## ZrB₁₂ [Fm3̄m, no. 225]
SCAN results
modulus of elasticity in shear (isotropic): 222 GPa
isotropic Young's modulus: 511 GPa
polycrystalline Poisson's ratio ν: 0.150
single-crystal elastic constant C11: 466 GPa
single-crystal elastic constant C12: 132 GPa
single-crystal elastic constant C13: 132 GPa
expt.: C11 = 443 GPa (low-temperature measurement), C12 = 129 GPa (low-temperature measurement)

## Tl2Hg3Se4 [C2/c]
r2SCAN+rVV10 results
cohesive energy E_coh: 2.30 eV/atom

## CuNb₃O₈ [P2₁/c, no. 14]
HSE06+D3 results
calculated direct band gap: 2.05 eV
expt.: smallest direct gap = 1.45 eV (powder, optical absorption edge)

## Ni3(BO3)2 [Pnnm]
DFT (PBE) results
remark: of the electrons alone, at long wavelengths
refractive index (RI): 2.53
linear birefringence: 0.145

## Cs2ZnGe3Te8 [P212121]
LAK results
calculated direct band gap: 0.92 eV
expt.: band gap = 1.07 eV (orthorhombic)

## Y₂Fe₁₄B [P4₂/mnm, no. 136]
r2SCAN+D3 results
spin magnetic moment of Y: 0.38 μB
spin magnetic moment of Fe: 2.95 μB
spin magnetic moment of B: 0.24 μB
expt.: ordered moment = 2.8 μB (for Fe, 4.2 K, 8j1 site, neutron diffraction)

## double perovskite Ca₂InNbO₆
DFT (PBE) results
a-axis lattice constant: 5.558 Å
cell parameter along the b axis: 5.769 Å
c lattice constant: 9.747 Å
β: 124.90 deg

## barite-type KClO₄, crystal structure from r2SCAN with D4 dispersion
r2SCAN meta-GGA results
remark: of the electrons alone, at long wavelengths
refractive index (RI): 1.49
linear birefringence: 0.00397
expt.: refractive index = 1.4717

## rhombohedral B₄C
MS2 results
atomic volume: 7.3 A^3/atom

## beta-AgI [P63mc]
revTPSS results
calculated direct band gap: 1.60 eV
expt.: band gap = 2.8 eV (wurtzite, 300 K)

## HgF [I4/mmm]
DFT (PBE) results
calculated direct band gap: 2.66 eV

## YbAgGe [P6̄2m, no. 189]
optB86b-vdW results
bulk elastic modulus: 75 GPa